With r2SCAN+D3(BJ)-ATM, we obtain for In2Al2AsSb3 in Pmm2 a volume per atom of 30.0 Å^3/atom.

Calculations on IrRh2Mg3 in No. 65 with r²SCAN yield a volumetric mass density of 8.832 g/cc, an avg. NN distance r_NN of 2.674 Å, an a-axis length of 4.374 Å, a lattice constant b of 13.12 Å, a length of lattice vector c of 3.087 Å and an average Ir-site bond length (8 nearest neighbors) of 2.678 Å.

Calculations on CuYS2 in No. 156 with HSE06 yield a lowest optical phonon frequency at Γ (imaginary shown as negative) of 78.92 cm^-1.

Calculations on SrAuNaSe2 in No. 13 with r²SCAN yield a calculated E_gap of 2.51 eV.

With PBEsol, we obtain for In5Sb3Se3 in No. 25 a VRH shear modulus G of 10.64 GPa, an E_Hill of 27.75 GPa, a Poisson's ratio (Hill) of 0.304, a speed of sound (longitudinal, polycrystalline) of 2.668 km s⁻¹, a transverse wave speed c_T in a polycrystalline solid of 1.417 km s⁻¹ and a θ_D from the mean sound velocity of 146.2 K.

With PBEsol, we obtain for Au3Ru in No. 221 an average v_F of 2.380 10⁵ m/s, a direction-averaged Drude plasma frequency of 4.115 eV and a direction-averaged ρλ of 9.386 10⁻¹⁶ Ω m².

Calculations on RhNaRb2F6 in No. 225 with PBEsol+DMFT yield a calculated E_gap of 3.73 eV.

With PBEsol, we obtain for ZrSrP2O8 in No. 12 (remark: without LO-TO splitting) a highest phonon wavenumber at q = 0 (without LO–TO splitting) of 1181 cm^-1.

Calculations on Sn3AlPd2 in No. 224 with r²SCAN yield a volume per atom of 21.2 Å^3/atom.

Calculations on GeIBr2 in No. 12 (at 6 GPa) with HSE06+D3 (remark: without LO-TO splitting) yield a highest phonon wavenumber at q = 0 (without LO–TO splitting) of 342 cm^-1.

With EAM (force field), we obtain for AlCu4Ti in No. 65 a volume per atom of 13.9 Å^3/atom.

Calculations on In4IrCoSr2 in No. 38 with r²SCAN yield a volumetric mass density of 7.701 g/cc, an avg. NN distance r_NN of 2.799 Å, an a-axis length of 7.818 Å, a lattice constant b of 4.374 Å, a length of lattice vector c of 11.17 Å and a mean interatomic distance between iridium and its 9 nearest neighbouring atoms of 2.930 Å.

Calculations on GaAlK2S4 in No. 5 with LDA yield a calculated E_gap of 2.91 eV.

With PBEsol, we obtain for BeMg3N2O in No. 123 a VRH shear modulus G of 71.78 GPa, an E_Hill of 182.1 GPa, a C11 of 284.8 GPa, a C12 of 26.70 GPa and a C13 of 60.21 GPa.

With PBE0+SOC, we obtain for AlGaLi2Se4 in No. 121 a calculated E_gap of 3.27 eV.

With PBEsol, we obtain for Cd2MgSTe2 in No. 156 a formation energy from the elements of -0.63 eV per atom.

With optPBE-vdW, we obtain for HgCN2 in No. 14 a volume per atom of 16.2 Å^3/atom. In the lab, HgCN2 (P21/c) shows a volume of 15.25 Å³/atom (diffraction).

Calculations on GaAuSe2 in No. 115 with HISS yield a calculated smallest valence-to-conduction band gap at the same k-point of 0.421 eV and a directional harmonic mean hole mass ⟨1/m_h*⟩⁻¹ of 0.126 m_0.

With HSE06, we obtain for In2Ag2MgSr in No. 12 a DOS within ~0.4 eV of E_F of 0.358 states/eV per atom.

With r2SCAN+D3(BJ), we obtain for NbY2KO6 in No. 146 (remark: doubtful) an effective mass of electrons of 3.88 m_0.

With PBEsol, we obtain for Zn2GeSiN4 in No. 6 a formation energy from the elements of -0.44 eV per atom.

With HSE06+BSE, we obtain for CaMgSeS in Amm2 a real part of the complex refractive index at 589 nm with excitonic effects of 2.494.

With PET-OMat-S (machine-learned potential), we obtain for Hf2SnGeO8 in Cmm2 a VRH shear modulus G of 97.38 GPa, an E_Hill of 250.8 GPa, a Poisson's ratio (Hill) of 0.288, a speed of sound (longitudinal, polycrystalline) of 6.454 km s⁻¹, a transverse wave speed c_T in a polycrystalline solid of 3.524 km s⁻¹ and a θ_D from the mean sound velocity of 512.0 K.

Calculations on 1T-VS2 in P-3m1 with LDA yield a lowest optical phonon frequency at Γ (imaginary shown as negative) of 267.8 cm^-1.